DFT results

HfSiC$_{2}$ in P3m1 by MACE-MPA-0 (machine-learned potential) (remark: without LO-TO splitting) => highest zone-center phonon frequency 746 cm-1
Ni3Sn2Bi2 in Cm by DFT-PBEsol => volume 18.9 Å³/atom
S (elemental sulfur) in P3$_{1}$21, +1.5% (0001) biaxial strain by r2SCAN+D4 => volume 26.0 Å³/atom; vs observed: unstrained S (Fddd): volume 25.52 Å³/atom (diffraction)
RuWC$_{2}$ in P3m1 by DFT-r2SCAN => formation energy 0.53 eV/atom
Ge$_{3}$Si$_{3}$N$_{8}$ in C2 by DFT-PBEsol => volume 10.4 Å³/atom
SbBN$_{2}$ in P-3m1 by DFT (LDA) => hole mass (harmonic mean over directions) 0.580 m_e
Al$_{3}$P$_{2}$As in P3m1 by GFN1-xTB (tight binding) => lowest optical phonon at the zone centre (negative if imaginary) 60.50 cm⁻¹
GeTeO4 in Cmmm by DFT (LDA) => formation energy -1.51 eV/atom
LiAgNb$_{2}$O$_{6}$ in R3 by DFT-PBE => volume 12.7 Å³/atom
GeBiSb$_{3}$Te$_{7}$ in P3m1 by TPSS (remark: doubtful: it includes the strain energy of another functional's geometry) => formation energy -0.15 eV/atom
BiVN$_{2}$Br$_{2}$ in Amm2 by r2SCAN+rVV10 (remark: doubtful) => density of states within about 0.4 eV of the Fermi level 0.598 states/eV per atom
In$_{2}$Ga$_{3}$N$_{5}$ in C2 by GFN1-xTB (tight binding) (remark: without LO-TO splitting) => highest zone-center phonon frequency 472 cm-1
TaW$_{6}$ in Fmmm by GFN1-xTB (tight binding) => volume 17.0 Å³/atom
Ca$_{2}$TiGeO$_{6}$ in R3 by MACE-MPA-0 (machine-learned potential) => bulk modulus 135 GPa
BaPt3O6 in Cmmm by rev-vdW-DF2 (remark: doubtful: it includes the strain energy of another functional's geometry) => formation energy -1.06 eV/atom
InGa$_{4}$AlP$_{6}$ in R3, -2% (0001) biaxial strain by DFT-PBEsol => static dielectric constant 12.1
VAlSe3 in R32 by DFT-PBEsol => net magnetic moment 0.40 μB/atom
SnBi$_{2}$Se$_{4}$ in Cmme by GFN1-xTB (tight binding) => bulk modulus 80 GPa
IrAgCuAl$_{9}$ in P4mm, biaxially strained by +2.25% in the (001) plane, cell otherwise fixed by MACE-MPA-0 (machine-learned potential) => energy relative to the unstrained cell 10.15 meV/atom, mean in-plane stress, positive in tension 4.454 GPa
Sc$_{8}$AlInN$_{10}$ in R-3m, at 12 GPa by PET-OMAD-S+D3(BJ) (machine-learned potential) => volume 10.2 Å³/atom
TiRuNiGa in P4mm by DFT-PBEsol => formation energy -0.56 eV/atom
Hf2TiN2O in I4/mmm by DFT-PBEsol => formation energy -2.04 eV/atom
W$_{2}$SeTe$_{3}$ in P3m1, -1.6% (0001) biaxial strain by DFT-PBE => theoretical band gap 0.65 eV
In$_{2}$PSb in P3m1, 38% unlike-species pairs, P3m1 ordering by revPBE (remark: doubtful: it includes the strain energy of another functional's geometry) => energy relative to the P3m1 order with 25% unlike pairs 2.320 meV/atom